Computed values

1. low-temperature orthorhombic CuLa<sub>2</sub>O<sub>4</sub>: PBEsol density of states within about 0.4 eV of the Fermi energy 0.154 states/eV per atom
2. cubic AgPd<sub>2</sub>Se<sub>4</sub> (#227), neutral point defect V<sub>Se</sub>, supercell size: 56 atoms: PBEsol density of states within about 0.4 eV of the Fermi energy 0.485 states/eV per atom
3. orthorhombic Co<sub>2</sub>Fe<sub>3</sub>Ni<sub>3</sub>Pd<sub>4</sub> (#25), neutral point defect V<sub>Pd</sub> (site 2 of 4), supercell size: 48 atoms: PBEsol density of states within about 0.4 eV of the Fermi energy 0.826 states/eV per atom, spin polarization P close to the Fermi level -54.94 %, total spin moment per cell 61.65 Bohr magnetons, highest spin moment of any atom 3.097 Bohr magnetons
4. tetragonal Sb<sub>2</sub>Sr<sub>2</sub>Te (#139): SevenNet-0 (machine-learned potential) formation enthalpy -1.0 eV atom⁻¹
5. HgSe (Pnma), neutral Se-on-Hg antisite, 32-atom cell, Hg-rich: PBEsol+D3 (remark: doubtful: it includes the strain energy of another functional's geometry) defect formation enthalpy ΔH<sub>f</sub> 1.5 eV
6. tetragonal AgAlHg<sub>2</sub>Te<sub>4</sub> (#121): MS2 theoretical band gap 0.4 eV
7. famatinite-type In<sub>0.25</sub>Ga<sub>0.75</sub>N, neutral point defect V<sub>N</sub>, supercell size: 32 atoms: HSE06 theoretical largest energy gap near the Fermi level 2.223 eV, theoretical energy gap between occupied and unoccupied states 0.000 eV; vs observed: In0.25Ga0.75N (alloy, P63mc): band gap = 2.55 eV (film, 105 nm, 295 K, optical transmission)
8. Pb8S5SeTe2 (P2/m), neutral Se-on-Pb antisite (next to 4 S and 2 Te), 32-atom cell, from the pure elements: LDA (remark: doubtful: it includes the strain energy of another functional's geometry) defect formation enthalpy ΔH<sub>f</sub> 1.9 eV
9. trigonal CaGa<sub>2</sub>Pt<sub>2</sub>Sc (#164): PET-OMAD-S (machine-learned potential) elastic modulus C<sub>44</sub> 25.35 GPa, ν<sub>VRH</sub> 0.332, speed of sound (longitudinal, polycrystalline) 3.667 km/s, transverse acoustic velocity v<sub>T</sub> in polycrystalline form 1.838 km/s, Debye characteristic temperature from elastic data 230.6 K
10. rhombohedral InSrZn<sub>2</sub> (#160), (11-20) facet, 4.4 Å thin film: PET-OMat-S (machine-learned potential) surface energy γ 0.6 J/m^2
11. AgSn2Sb (R-3m), (11-20) surface, 8.4 Å film: HSE06 electron work function 4.3 eV
12. triclinic Cd<sub>6</sub>S<sub>5</sub>Se (#1), point defect As<sub>S</sub> (site 2 of 3), 1-in-15 replacement: r2SCAN substitution energy E<sub>sub</sub> 2.5 eV
13. orthorhombic CoGe<sub>2</sub>La (#63), (001) facet, 6.3 Å thin film: PBEsol electron work function 3.9 eV
14. monoclinic CdCu<sub>2</sub>SeSnTe<sub>3</sub> (#8), point defect Co<sub>Cu</sub>, 1-in-8 replacement: HSE06 (remark: doubtful: the moment doesn't fit the electron count, so bands are partly filled on this k-mesh) theoretical largest energy gap near the Fermi level 0.514 eV, theoretical energy gap between occupied and unoccupied states 0.000 eV, total spin moment per cell 3 Bohr magnetons, highest spin moment of any atom 2.454 Bohr magnetons
15. monoclinic NiSb<sub>4</sub>SnZr<sub>10</sub> (#5), neutral point defect Ni<sub>Zr</sub> (6-fold site), supercell size: 32 atoms: HSE06 density of states within about 0.4 eV of the Fermi energy 0.654 states/eV per atom
16. monoclinic Ca<sub>5</sub>S<sub>6</sub>Sr (#12), point defect As<sub>S</sub> (site 2 of 2), 1-in-24 replacement: r2SCAN unit-cell edge length a 7.084 Å, lattice constant b 12.27 Å, unit-cell parameter c 7.044 Å, average nearest-neighbor distance at the 6-coordinate dopant site 2.961 Å, per-atom volume change ΔV/V<sub>0</sub> 0.722 %
17. trigonal AlBInP<sub>3</sub> (#156): HSE06 volume 19 Å³/atom
18. monoclinic AuFeSb<sub>4</sub> (#14): PBEsol wavenumber of the lowest-lying optical phonon at the Brillouin zone centre (negative if imaginary) 60.80 cm^-1
19. orthorhombic AgInSrZn<sub>2</sub> (#44), (010) facet, 8.7 Å thin film: MACE-MPA-0 (machine-learned potential) surface energy γ 0.6 J/m^2
20. monoclinic ordered Hf<sub>0.5</sub>Ti<sub>0.5</sub>Ni (#11), (010) facet, 5.9 Å thin film: r2SCAN average nearest-neighbour interatomic distance 2.457 Å, z<sub>max</sub> − z<sub>min</sub> of the slab's atomic positions 4.039 Å, min. internuclear distance 2.399 Å
21. cubic F<sub>3</sub>Rh (#227), point defect O<sub>F</sub>, 8.33% O doping: r2SCAN total spin moment per cell 1 Bohr magnetons, highest spin moment of any atom 0.439 Bohr magnetons
22. monoclinic Ag<sub>3</sub>Cu<sub>2</sub>La<sub>2</sub> (#12), point defect Au<sub>Ag</sub> (11-fold site), 1-in-12 replacement: HSE06 density of states within about 0.4 eV of the Fermi energy 0.503 states/eV per atom
23. orthorhombic S<sub>3</sub>Sc<sub>4</sub> (#65): PBEsol density of states within about 0.4 eV of the Fermi energy 0.514 states/eV per atom
24. Hf2RuSi2 (P4/mbm), (100) surface, 15.6 Å film: HSE06 theoretical band gap 0.0 eV